Computed values

Task: estimate the r2SCAN meta-GGA result for the (112̄0) face of VNbC₂ (vanadium niobium carbide) (P6̄m2, hexagonal) (7.3 Å thin film).
Answer: density of electronic states g(E) within roughly 0.2 eV on either side of the Fermi level 0.391 states/eV per atom

Q: What does HSE06@PBE give for the (001) face of YNbO₄ (yttrium niobium oxide) (P2/c, monoclinic) (8.0 Å thin film)?
A: The computed direct gap E_g,dir is 5.677 eV.
When bulk YNbO4 (C2/c) is measured, the band gap is 4.1 eV (powder, absorption edge and luminescence excitation).

Q: What does PW91 give for indium replacing silicon in Zn₂SiO₄ (I4̄2d, tetragonal) (1 in every 4 substituted)?
A: The net μ_spin per cell is 1 μB and the largest local spin magnetic moment μ_spin is 0.164 μB.

Q: What does LAK give for a neutral Se vacancy (4-fold site) in GaTa4Se8 (F-43m) (26-atom cell, from the pure elements) (remark: doubtful: it includes the strain energy of another functional's geometry)?
A: The formation enthalpy is 2.56 eV.

Q: What does DFT (PBE) give for the (010) face of MoGeO₄ (Cmmm, orthorhombic) (10.1 Å thin film) (remark: not the ground state)?
A: The largest local spin magnetic moment μ_spin is 1.226 μB.

Q: What does MACE-MPA-0+D3(BJ) (machine-learned potential) give for InGaSe2 (R3m)?
A: The formation energy per atom is -0.54 eV per atom.

Q: What does DFT (PBEsol) give for the (010) face of GeHfO₄ (P2₁/m, monoclinic) (3.9 Å thin film)?
A: The CBM depth below vacuum is 3.18 eV.

Task: estimate the rSCAN result for Hf₄CN (Cmmm, orthorhombic).
Answer: density of electronic states g(E) within roughly 0.4 eV on either side of the Fermi level 0.429 states/eV per atom

Task: estimate the PBE+D3(BJ) result for a nanosheet of β-GaSe (thickness of 3 layers).
Answer: computed band gap 1.29 eV
In the lab, GaSe (P63/mmc) shows a band gap of 3.0 eV (film, doped, 2 layers, 77 K, scanning tunnelling spectroscopy).

Q: What does HSE06@PBE give for the (110) face of B1 NaCl (4.0 Å thin film)?
A: The computed band gap is 5.77 eV.
In experiments on bulk NaCl (NaCl structure, Fm-3m), the band gap is 8.61 eV.

Q: What does vdW-DF-C09 give for the (11-20) surface of MgCdZnO3 (P3m1) (5.0 Å film)?
A: The CBM depth below vacuum is 3.86 eV.

Q: What does DFT-LDA give for the (010) face of TiVO₄ (titanium vanadium oxide) (Cmmm, orthorhombic) (9.7 Å thin film)?
A: The surface energy σ is 0.76 J m-2.

Task: estimate the SevenNet-l3i5 (machine-learned potential) result for the (110) surface of Li2AgIn (F-43m) (6.9 Å film).
Answer: surface energy σ 0.53 J m-2

Task: estimate the PBE+D3 result for the (110) face of bcc In (8.1 Å thin film).
Answer: work function 3.91 eV
When In (I4/mmm) is measured, the work function is 4.2 eV.

Task: estimate the PET-OMAD-S+D3(BJ) (machine-learned potential) result for the (101̄0) face of ordered Al₀.₅Ga₀.₅N (R3̄m, rhombohedral) (4.3 Å thin film).
Answer: surface energy σ 3.52 J m-2

Q: What does DFT (PBE) give for the (112̄0) face of In₂Al₃As₄Sb (R3m, rhombohedral) (4.3 Å thin film)?
A: The ⟨d_NN⟩ is 2.494 Å, the film thickness (nucleus to nucleus) is 3.005 Å and the shortest interatomic contact is 2.418 Å.

Task: estimate the rev-vdW-DF2 result for a sheet of graphite (C) (P63/mmc) (1 layer) (remark: doubtful).
Answer: work function 4.39 eV
Measurements on C (graphene, P63/mmc) find a work function of 4.6 eV (monolayer).

Q: What does r2SCAN meta-GGA give for a neutral Si-on-Pt antisite in orthorhombic PtSi (Pnma) (32-atom cell, Pt-rich) (remark: doubtful: it includes the strain energy of another functional's geometry)?
A: The formation enthalpy is 4.87 eV.

Q: What does DFT (PBE) give for iridium replacing platinum in PtHg₂GaPb₂ intermetallic (R3̄m, rhombohedral) (1 in every 4 substituted)?
A: The density of electronic states g(E) within roughly 0.4 eV on either side of the Fermi level is 0.394 states/eV per atom.

Task: estimate the HSE06+D3(BJ) result for the (100) face of ordered Zr₀.₅Ti₀.₅O₂ (Pmn2₁, orthorhombic) (7.8 Å thin film).
Answer: computed band gap 5.52 eV
In experiments on bulk Zr0.5Ti0.5O2 (alloy, Pbcn), the band gap is 3.65 eV (diffuse reflectance at room temperature).

Task: estimate the revPBE result for Si₃CGe₂ (Cm, monoclinic).
Answer: density of electronic states g(E) within roughly 0.4 eV on either side of the Fermi level 0.089 states/eV per atom

Task: estimate the DFT (PBE) result for the (100) surface of BaSrCuO3 (C2/m) (6.5 Å film).
Answer: surface energy σ 0.42 J m-2

Task: estimate the RPBE result for the (11-20) surface of Li4Ag2InBi (R3m) (7.0 Å film).
Answer: work function 3.37 eV

Task: estimate the DFT (PBEsol) result for a neutral Al vacancy in In2AlP3 (P3m1) (24-atom cell).
Answer: mean outward displacement of first-shell atoms from the defect site -0.134 Å and maximum atomic displacement in the host lattice 0.469 Å

Task: estimate the MS2 result for Ge3Si (P3m1) (remark: doubtful: it includes the strain energy of another functional's geometry).
Answer: formation energy per atom 0.04 eV per atom

Task: estimate the DFT (PBE) result for the (110) face of Ta₂CuAl intermetallic (Pmmm, orthorhombic) (9.3 Å thin film).
Answer: density of electronic states g(E) within roughly 0.2 eV on either side of the Fermi level 0.828 states/eV per atom

Task: estimate the rev-vdW-DF2 result for Hf₃Se₅S (P31m, trigonal).
Answer: formation energy per atom -1.48 eV per atom

Task: estimate the PET-MAD-S 1.6 (machine-learned potential) result for ordered Hf₀.₅Ti₀.₅O₂ (P2₁/m, monoclinic).
Answer: atomic volume 18.0 Å³ per atom

Task: estimate the DFT (PBE) result for MoP (molybdenum phosphide) (P6̄m2, hexagonal).
Answer: density of electronic states g(E) within roughly 0.2 eV on either side of the Fermi level 0.386 states/eV per atom and ⟨v_F⟩ 6.269 10⁵ m/s

Q: What does PBE+D3(BJ) give for a sheet of 2H-SnS2 (P-3m1) (1 layer)?
A: The cleavage energy is 0.32 J m-2.

Q: What does DFT-LDA give for a nanosheet of Hf₂ZrTiS₈ (hafnium zirconium titanium sulfide) (C2/m, monoclinic) (1-layer slab)?
A: The CBM depth below vacuum is 5.85 eV.

Task: estimate the DFT (PBEsol) result for Fe₆PtNi intermetallic (P6̄m2, hexagonal) (remark: doubtful: it relaxed to a cell whose proportions differ from the given one's by over 8%).
Answer: atomic volume 10.8 Å³ per atom